PBE gives hexagonal CuRh (P6_3/mmc) (cell parameters taken from CoCu) a magnetic moment per atom of 0.0 μB/atom.
PBEsol gives WVSe4 (P21/c) (spins alternating (001) planes) a calculated E_g of 0.0 eV.
PBE predicts that hexagonal FeTe (iron monotelluride) (P6_3/mmc) (cell parameters taken from MnTe) has a mean nearest-neighbor separation of 2.863 angstrom and a mean distance between the iron site and the 8 closest atoms of 2.953 angstrom.
MS2 gives PdPt3SiGe3 (Pm) a DOS near E_F (about ±0.2 eV) of 0.274 states/eV per atom.
PBE+D3(BJ) gives monoclinic ordered SnS0.75Se1.25 (Cm) (Cm ordering, 33% unlike pairs) an E_rel (reference: Cm ordering, 46% unlike pairs) of 1.911 meV atom⁻¹.
PET-MAD-S 1.6 (machine-learned potential) gives orthorhombic Nb3W2 (Fmmm) a formation energy from the elements of 0.0 eV atom⁻¹.
GW (G0W0@PBE) gives zinc blende boron monophosphide (F-43m) (biaxially strained by +1.6% in the (001) plane) a calculated smallest valence-to-conduction band gap at the same k-point of 4.008 eV. When BP (F-43m) is measured, the smallest direct gap is 4.25 eV (film, photo- and electroreflectance).
PBE+D3(BJ) gives CrVS4 (P-6m2) (-1.5% biaxial strain in the (0001) plane) a magnetic moment per atom of 0.1 μB/atom.
SevenNet-l3i5+D3(BJ) (machine-learned potential) predicts that BiSbTe3 (R3m) has an elastic tensor component C44 of 24.98 GPa.
PBE gives pre-perovskite PbTiO3 (I4/m) (+2% uniaxial strain along [110], other dimensions held) an average electron effective mass of 1.08 m0.
PBE predicts that monoclinic ZrSi2O6 (C2) has an average electron effective mass of 0.64 m0.
GFN1-xTB (tight binding) gives trigonal ordered Si0.5Ge0.5 (P3m1) a volume per atom of 23 Å³/atom.